At the PBE level, breithauptite (SbNi) shows a computed bandgap energy of 0.0 eV. According to r²SCAN+D3(BJ)-ATM, the (11-20) surface of Cu2GaAlO4 (space group P-3m1) (5.9 Å film) has a computed bandgap energy of 1.3 eV. Experiment gives bulk CuAl0.5Ga0.5O2 (alloy, R-3m) a band gap of 2.84 eV (optical absorption). At the HSE06 level, a free-standing 2D crystal of CdCl2 (space group R-3m, no. 166) (3-layer) shows a computed bandgap energy of 4.9 eV. In the lab, bulk CdCl2 (R-3m) shows a band gap of 6.4 eV (single crystal, near-normal-incidence reflectance). At the PBE level, a (1 1 0)-oriented surface of B2 CsCl (5.7 Å thin film) (remark: doubtful) shows a computed bandgap energy of 4.9 eV. Experimentally, bulk CsCl (Pm-3m) has a band gap of 8.3 eV. At the PBE level, a (1 0 0)-oriented surface of NaSn2 (space group Fmmm, no. 69) (7.0 Å thin film) shows a computed bandgap energy of 0.0 eV. According to PBE, YBiSbO4Br (space group I4/mmm) has a computed bandgap energy of 0.9 eV. At the optB88-vdW level, HfZrC2 (space group P-6m2, no. 187) shows a computed bandgap energy of 0.0 eV. At the PBE level, CoCuRh4O8 (space group F-43m, no. 216) shows a computed bandgap energy of 0.0 eV. At the HSE06@PBE level, a (0 1 0)-oriented surface of HfSiO4 (space group Cmmm, no. 65) (12.9 Å thin film) shows a computed bandgap energy of 3.6 eV. As measured, bulk HfSiO4 (amorphous) has a band gap of 6.0 eV. According to PBE+D3(BJ), NaAgO (space group F-43m, no. 216) has a computed bandgap energy of 0.0 eV. According to HSEsol, a free-standing 2D crystal of SnPtS4 has a computed bandgap energy of 2.1 eV. At the HSE06 level, a (10-10)-oriented surface of wurtzite SiC (8.0 Å layer with hydrogen surface passivation) shows a computed bandgap energy of 3.9 eV. When bulk SiC (2H, P63mc) is measured, the band gap is 3.2 eV.